First-principles data

We ran MACE-MPA-0 (machine-learned potential) on SnCuAs2 (space group I-42d) and found that its softest optical mode frequency at q = 0 (negative if unstable) is 65.56 cm⁻¹.
We ran PET-MAD-S 1.6 (machine-learned potential) on La2CuN2 (space group I4/mmm) and found that its compression modulus is 105 GPa.
When Sn3Ti2C5 (space group R3m) is calculated with PET-OMAD-S (machine-learned potential), the modulus of rigidity (Hill average) is 65.24 GPa, the aggregate Young's modulus Y (VRH) is 169.6 GPa, the C11 is 242.9 GPa, the C12 is 113.9 GPa, the C13 is 90.24 GPa and the C33 is 204.3 GPa.
When PdGeF6 (space group R-3m) is calculated with RPA@r²SCAN (remark: doubtful: it includes the strain energy of another functional's geometry), the formation energy from the elements is -1.38 eV per atom.
We ran r²SCAN+D3(BJ) on HgSe (space group Pnma) (-2.25% biaxial strain in the (100) plane) and found that its average volume per atom is 27.1 Å³/atom. As measured, unstrained HgSe (F-43m) has a volume of 27.98 Å³/atom (diffraction).
When SrO2 (space group Immm) ([100] axis strained uniaxially by +2%) is calculated with HSE06 hybrid DFT, the unit-cell edge length a is 4.293 Å, the cell length b is 4.403 Å, the unit-cell parameter c is 4.890 Å, the density is 4.298 g/cm³, the average distance from each atom to its closest neighbor is 1.840 Å and the minimum first-shell distance around O is 1.483 Å. Measurements on unstrained SrO2 (tetragonal, I4/mmm) find a density of 4.71 g/cm³ (X-ray density).
When GaRhZr4 (space group I422) is calculated with MS-PBEl, the formation energy from the elements is -0.56 eV per atom.
When anatase HfO2 (space group I41/amd) (at 6 GPa) is calculated with optB88-vdW, the average volume per atom is 13.7 Å³/atom. In experiments on HfO2 (P21/c) at ambient pressure, the volume is 11.53 Å³/atom (diffraction).
We ran HSE06 hybrid DFT on NaKTe (space group P-62m) and found that its computed lowest direct band-gap energy E_dir is 1.859 eV.
We ran DFT (PBEsol) on PbCdSnS3 (space group P3m1) (+1.5% biaxial strain in the (0001) plane) and found that its average volume per atom is 23.3 Å³/atom.
We ran LDA+SOC on AlPt2Fe2 (space group C2/m) and found that its net magnetization is 1.03 μB per atom.
When InTlFrCl3 (space group Cmmm) is calculated with HSE06 hybrid DFT, the computed electronic band gap is 3.17 eV.